Calculated properties

* antifluorite Mg₂Si, +2.4% axial strain in the [001] direction: r2SCANh V/N 21.4 Å^3/atom [experiment: unstrained Mg2Si (Fm-3m): volume 21.22 Å³/atom (diffraction)]
* ScZn2Al in P4/mmm, on the lattice of ScZn2Ga: OFR2 theoretical band-gap energy 0.00 eV
* ordered Cd₀.₆Hg₀.₄Se in I4̄m2, +2% axial strain in the [100] direction: r2SCAN (remark: without LO-TO splitting) top zone-centre optical mode 186 cm^-1
* KTlH2Cl4 in I422: vdW-DF2 V/N 26.0 Å^3/atom
* KSrRhH6 in F-43m, +1% biaxial strain in the (110) plane: r2SCAN crystallographic density Dx 3.342 g/cm3, average nearest-neighbor distance 1.900 angstrom, shortest K nearest-neighbour distance 2.732 angstrom, d_max from K to its first coordination shell 2.774 angstrom, strain component in the direction normal to (110) -0.676 %
* Mg₄ScAg₃ in Im3̄m: PBEsol electronic density of states near the Fermi level (within about 0.4 eV) 0.675 states/eV per atom, maximum zone-centre vibrational frequency of the computational cell 324.6 cm^-1
* ScAgPb in F4̄3m: LDA electronic density of states near the Fermi level (within about 0.2 eV) 0.148 states/eV per atom
* Sr2CaInO in P4/mmm: LAK V/N 27.4 Å^3/atom
* Mg₄SnS₅ in Immm: PBEsol speed of sound (shear waves, polycrystal) 3.662 km s⁻¹, Debye temperature from elastic wave velocities 454.4 K
* BaS₂ in Immm, +2.4% (010) biaxial strain: GAM lowest zone-center optical phonon frequency (negative if imaginary) 88.08 cm^-1
* ScV3O4Cl4 in Fmm2: HSE06+D3(BJ) (remark: doubtful: it includes the strain energy of another functional's geometry) enthalpy of formation -2.52 eV per atom
* Ti₄RuAlC₂ in P6̄m2: LDA electronic density of states near the Fermi level (within about 0.2 eV) 0.647 states/eV per atom
* VSi in P2₁3, fixed WSi cell: PBEsol+DMFT largest screened d-shell local moment in the paramagnetic phase 0.203 Bohr magnetons, max. instantaneous d moment 1.913 Bohr magnetons, mass enhancement m*/m 1.297
* CoPtGe₂Si₂ in R3̄m: r2SCAN+rVV10 electronic density of states near the Fermi level (within about 0.2 eV) 0.211 states/eV per atom
* ordered In₀.₂₅Al₀.₅Ga₀.₂₅As₀.₅Sb₀.₅ in Pm, -1.5% (010) biaxial strain: GW (G0W0@r2SCAN) theoretical min. direct gap 0.842 eV
* ordered Cd₀.₅Mg₀.₅S₀.₂₅Se₀.₇₅ in P3m1: HSE12 theoretical min. direct gap 2.564 eV
* ordered Cs₀.₅Rb₀.₅LiSe in P4mm: PBEsol V/N 27.1 Å^3/atom
* A15 V₃Ga: HSE12s theoretical band-gap energy 0.00 eV [experiment: band gap 0 eV (a metal, no gap)]
* Sn3GeSi6 in R3m: PBEsol lowest zone-center optical phonon frequency (negative if imaginary) 39.46 cm^-1
* CaAl2Si2-type BaMg2As2 in P-3m1: N12 V/N 26.1 Å^3/atom
* ordered BaS₀.₅Se₀.₅ in P4/mmm, fixed Sr₂SSe cell: HSE06 theoretical band-gap energy 2.55 eV
* LiTlRuH₆ in P312: TASK theoretical band-gap energy 1.63 eV
* Zn5S4Te in P3m1, -3% uniaxial strain along [1-100], other dimensions held: PBEsol lowest zone-center optical phonon frequency (negative if imaginary) 21.30 cm^-1
* Au, +3% axial strain in the [001] direction: HISS V/N 17.6 Å^3/atom [experiment: unstrained Au (Fm-3m): volume 16.96 Å³/atom (diffraction)]